First-principles data

Within PBE, YRh5 in P6/mmm is found to have a formation energy of -0.29 eV per atom.
LiScTl in P-6m2, hexagonal was studied in r2SCAN, where its bulk modulus B equals 55 GPa.
Rh5B4 in P6_3/mmc, hexagonal was studied in PBE, where its net magnetic moment μ equals 0.00 Bohr magnetons per atom.
cesium hexachloroselenate(IV) in Fm-3m, cubic was studied in PBE, where its volumetric mass density equals 3.05 g/cm3, its E_compound − E_competing phases equals -99 meV atom⁻¹ and its energy of cohesion equals 2.62 eV per atom.
scheelite-type lutetium lithium fluoride was studied in r2SCAN, where its calculated Eg equals 8.04 eV. Experimentally, it has a band gap of 11.0 eV (scheelite).
Cs3TlF6 in R-3c, rhombohedral was studied in r2SCAN, where its volumetric mass density equals 4.80 g/cm3, its E_compound − E_competing phases equals -11 meV atom⁻¹ and its energy of cohesion equals 3.59 eV per atom.
chlorine(V) fluoride in I4, tetragonal was studied in r2SCAN+rVV10, where its net magnetic moment μ equals 0.00 Bohr magnetons per atom.
Within r2SCAN linear response, Rb2BeCo2Se4 in P4_2/nnm, tetragonal (transition: Néel) is found to have a θCW (linear response) of -358 K, a spin-wave bandwidth (linear response) of 74 meV and a linear-response magnon speed of 31.7 km/s.
Within r2SCAN+U, NbVF8 in Cmmm is found to have a net magnetic moment μ of 0.00 Bohr magnetons per atom.
Ta5WTe2 in P4mm, tetragonal was studied in r2SCAN+rVV10, where its average volume per atom equals 20.3 A^3/atom.
Within HSE06+D3, PdPtBr4 in R-3 is found to have a net magnetic moment μ of 0.00 Bohr magnetons per atom.
Within r2SCAN, Gd2Ag2Zn in P4/mbm, tetragonal is found to have a formation energy of -0.20 eV per atom.
rhombohedral K2Sn2O3 in R-3m, rhombohedral was studied in PBE, where its average volume per atom equals 22.5 A^3/atom. When it is measured, the volume is 21.28 Å³/atom (diffraction).
Within the learned potential PET-MAD, K3CuZn2As3 in P-62m, hexagonal is found to have an energy above the crystal of the most stable alternative structure found, with both relaxed and evaluated by a machine-learned potential of -19 meV atom⁻¹.
CaHg(CO3)2 in R-3, rhombohedral was studied in HSE06, where its calculated Eg equals 3.78 eV.
Within linear response in PBEsol, ZrIrPtCu in Pmmm, orthorhombic is found to have an electron-phonon interaction constant λ of 0.10.